{"formula": "BaLuCuTe3", "sg": "Cmcm", "xc": "r²SCAN+rVV10", "average volume per atom [Å^3/atom]": 30.1}
{"formula": "Na2MnO2", "sg": "P-1", "xc": "r²SCAN", "formation enthalpy [eV/atom]": -1.62}
{"formula": "Pt2PrO4", "sg": "I41/a, #88", "xc": "PBE", "remark": "4f moments left out", "net magnetization [μB per atom]": 0.00}
{"formula": "NaTl-type GaLi", "xc": "PBE", "formation enthalpy [eV/atom]": -0.33, "lab value": "formation enthalpy -69 kJ/mol (by direct reaction calorimetry)"}